Simulation summary

V5Sn (space group Cmmm) by PET-OMat-S (machine-learned potential) → mean atomic volume 14.7 Å^3/atom
Cs3RbSe2 (space group P-4m2) by PET-OMAD-S (machine-learned potential) → ΔEf -1.08 eV per atom
magnesium orthosilicate (Mg2SiO4) (space group Fd-3m), +1.5% uniaxial strain parallel to [111] by DFT (r2SCAN) (remark: without LO-TO splitting) → highest Γ-point phonon frequency 829 cm^-1; vs expt.: unstrained Mg2SiO4 (Fd-3m): highest zone-centre phonon = 834 cm⁻¹ (Raman)
C38-type manganese aluminum germanide, biaxial ε∥ = -2%, (110) plane by rev-vdW-DF2 → net magnetic moment μ 0.56 μB per atom; vs expt.: unstrained MnAlGe (Cu2Sb type, P4/nmm): saturation moment per atom = 0.567 μB (spontaneous moment)
Sc2In3YN6 (space group C2/m) by DFT (r2SCAN) → ΔEf -1.00 eV per atom
β-lithium aluminide by BLYP → electronic DOS in a window of about ±0.2 eV centered on the Fermi energy 0.179 states/eV per atom, average Fermi velocity 5.158 10⁵ m/s
W2Mo2Se5Te3 (space group P3m1) by hybrid DFT (HSE06) → electron effective mass m* 0.72 m_0
GaGeIO6 (space group P312) by sX-LDA → calculated direct gap Eg,dir 2.223 eV
VMo2SiC4 (space group P3m1) by DFT-PBEsol → isotropic Poisson ratio (VRH) 0.370, longitudinal sound speed in the polycrystalline material 7.169 km/s, vt (polycrystal) 3.260 km/s, Debye temperature (elastic) 482.7 K
Mg5CdPt4Au2 (space group I4/mmm) by DFT-PBEsol → lowest zone-centre optic mode frequency (negative when imaginary) 61.08 cm^-1
ZnGaAlSeS2Te (space group P1) by DFT-PBEsol → static dielectric constant κ 10.2
NaCaLuH6 (space group P-6), at 5 gigapascals by hybrid DFT (HSE06) → mean atomic volume 10.0 Å^3/atom